PBE run on IrLaP(110) surface in I41md, thickness t = 4.4 Å finished: density of electronic states g(E) within roughly 0.2 eV on either side of the Fermi level = 0.579 states/eV per atom
LDA run on rhombohedral BiI3, 2D form, 2-layer-thick film finished: cleavage energy = 0.14 J/m^2
HSE06@PBE run on 3C-SiC, Sn_Si, 1-in-27 replacement finished: calculated largest eigenvalue gap in the neighborhood of the Fermi level = 2.217 eV, calculated HOMO-LUMO energy gap ΔE_HL = 2.217 eV [measured: undoped SiC (3C, F-43m): band gap = 2.2 eV (298 K)]
WC run on GaAl5In6P10As2 in P1 (remark: doubtful: it includes the strain energy of another functional's geometry) finished: enthalpy of formation = -0.36 eV per atom
AM05 run on Mo6PtAl in Pm-3 (remark: doubtful: the average over energy may be far from the value at the Fermi level itself, and can even change the other way) finished: density of electronic states g(E) within roughly 0.4 eV on either side of the Fermi level = 0.653 states/eV per atom
r²SCAN run on diamond-cubic Ge(111) surface, hydrogen-terminated film, 16.4 Å thick (remark: doubtful: it includes the strain energy of another functional's geometry) finished: surface formation energy with respect to the bulk and H2 molecules = 0.309 J/m^2
PBEsol run on HgPbS2 in P4/mmm finished: mass density = 8.528 g/cm^3, average nearest-neighbour interatomic distance = 2.832 angstrom, average distance between Pb and its 6 nearest neighbours = 2.843 angstrom, average distance between Hg and its 6 nearest neighbours = 2.843 angstrom
HSE06@PBE run on SrBaF4 in R-3m, Sr_Ba^{×}, 24 atoms/cell finished: calculated largest eigenvalue gap in the neighborhood of the Fermi level = 8.421 eV, calculated HOMO-LUMO energy gap ΔE_HL = 8.421 eV
PBE+D3(BJ) run on Sn in P63/mmc, (0001) surface, 15.3 Å film, hydrogen-capped finished: vacuum work function = 4.41 eV
PBEsol run on Ta2LiNaO6 in R3 finished: volume = 12.0 A^3/atom
MACE-MPA-0 (machine-learned potential) run on LiFeVO4 in Cmcm finished: volume = 11.8 A^3/atom
PBEsol run on AuBe5-type Ni5Zr, Au_Ni (16-fold site), 1-in-20 replacement finished: maximum spin magnetic moment on a single atom = 0.104 μ_B
SevenNet-l3i5 (machine-learned potential) run on Ni2Si in Fm-3m, Si_i^{×}, nickel-rich, 24 atoms/cell finished: ΔE_f = 1.13 eV
PET-OMAD-S (machine-learned potential) run on GeSn3Si2N8 in Pm finished: enthalpy of formation = -0.27 eV per atom
r²SCAN run on C14 Laves phase Co2Ta finished: density of electronic states g(E) within roughly 0.4 eV on either side of the Fermi level = 1.299 states/eV per atom
r²SCAN run on Co6NbGe6(10-11) surface in P6/mmm, thickness t = 11.2 Å (remark: doubtful: it includes the strain energy of another functional's geometry) finished: γ_surf = 1.69 J/m^2
MACE-MPA-0 (machine-learned potential) run on roquesite (InCuS2), (110) slab, thickness t = 7.9 Å finished: γ_surf = 0.41 J/m^2
LDA run on greenockite (CdS) (remark: doubtful: it includes the strain energy of another functional's geometry) finished: enthalpy of formation = -0.67 eV per atom [measured: formation enthalpy = -161.9 kJ/mol (hexagonal)]
RPBE+D3 run on TeO3(100) surface in Pnma, thickness t = 13.2 Å finished: VBM depth below vacuum = 8.82 eV
PBE+D4 run on Ga2InP2As in Imm2 finished: directionally averaged hole effective mass (harmonic mean) = 0.097 m₀
r²SCAN+D3(BJ) run on SnMg2S3(10-10) surface in P-3m1, thickness t = 13.1 Å finished: E_vac − E_CBM = 2.94 eV
PBE+D3(BJ) run on GeCrTe3 in R-3, 2D form, 2-layer-thick film finished: maximum spin magnetic moment on a single atom = 2.814 μ_B
PBEsol run on RbCs3Cl4 in Im-3m finished: polycrystalline P-wave velocity = 2.918 km s⁻¹, isotropic aggregate V_S = 1.671 km s⁻¹, Debye temperature from elastic constants = 172.6 K
LDA run on beta-SbO2 in C2/c finished: calculated minimum direct band gap = 2.241 eV [measured: SbO2 (Pna21): band gap = 3.26 eV (powder, UV-vis absorption at room temperature)]
MACE-MPA-0 (machine-learned potential) run on Eu3BaO4 in Pm-3m finished: shear modulus (VRH average) = 51.59 GPa, Young's modulus E in the Hill approximation = 126.6 GPa, highest Γ-point phonon frequency of the simulation cell = 316.3 1/cm, ΔE_mix vs. Fm-3m EuO and Fm-3m BaO = 82.02 meV/atom, isotropic Poisson ratio (VRH) = 0.227, polycrystalline P-wave velocity = 4.400 km s⁻¹
PBE run on rock-salt TiN(001) surface, thickness t = 4.2 Å finished: γ_surf = 1.32 J/m^2
RPBE run on CoRuSi2(110) surface in P4/mmm, thickness t = 6.1 Å finished: density of electronic states g(E) within roughly 0.2 eV on either side of the Fermi level = 0.396 states/eV per atom
PET-OMat-S (machine-learned potential) run on Nb4AsP3 in Cm finished: volume = 16.6 A^3/atom
PBE run on Zn4SSeTe2 in Cm finished: lattice parameter a = 13.78 angstrom, b-axis length = 4.168 angstrom, cell parameter along the c axis = 7.202 angstrom
PBE run on Cu2Ni, (111)-oriented slab, ~13 Å thick finished: calculated band-gap energy = 0.00 eV
PBEsol run on Cs2Au2I3Br3 in Fmm2 finished: volume = 36.2 A^3/atom
PET-OMat-S (machine-learned potential) run on Mg3Li2As2S in P4/mmm, V_As^{×}, 32-atom supercell, referenced to the pure elements finished: ΔE_f = 1.78 eV